Simulation summary

* Ba3SiO5 (space group I4/mcm, no. 140), (301)-oriented surface: DFT (r2SCAN) (remark: may be polar) surface energy 0.89 J/m²
* B20 ReSi: DFT (r2SCAN) volume 13.6 Å³ per atom [measured: volume 13.61 Å³/atom (diffraction)]
* MnCo2Ga3 (space group P4/mmm): DFT (r2SCAN) net magnetic moment 0.00 μB per atom
* Ca24Mg7SnO32 (space group Fmmm, no. 69): DFT (r2SCAN) net magnetic moment 0.00 μB per atom
* Ti15NbN16 (space group Im-3m): DFT (r2SCAN) volume 9.6 Å³ per atom
* BaCuF4 (space group I4/mcm, no. 140): DFT (r2SCAN) largest atomic moment 0.76 μB, magnetisation 0.00 T, lead of parallel spins over the best other order -1 meV per magnetic atom
* Na4Ge2Te5 (space group P-1, no. 2): DFT (r2SCAN) density 4.20 g/cm³, energy above competing phases -20 meV/atom, cohesive energy 2.85 eV/atom
* LaPdSb2 (space group P4/nmm, no. 129), neutral Pd vacancy (V_{Pd}): DFT (r2SCAN) change of the net moment by a vacancy 0.00 μB
* Th5OsPt4 (space group I4/m, no. 87), compare: mixture: RPBE against the same mixture relaxed again energy in RPBE above the mixture of its competing phases 0.0 meV per atom
* Tb(SeO3)I (space group Pnma, no. 62): G₀W₀@r2SCAN (remark: 4f levels left out) theoretical band gap by G0W0 5.69 eV
* ThPdSi (space group P63mc, no. 186), (20-23)-oriented surface: DFT-PBEsol surface energy 1.62 J/m²
* rhombohedral BiAlO3, Fe in an interstitial position (Fe_{i}): r2SCAN, against HSE06's band edges defect's donor level, below the conduction-band bottom 0.62 eV, defect's deepest level, from the nearer band edge 1.99 eV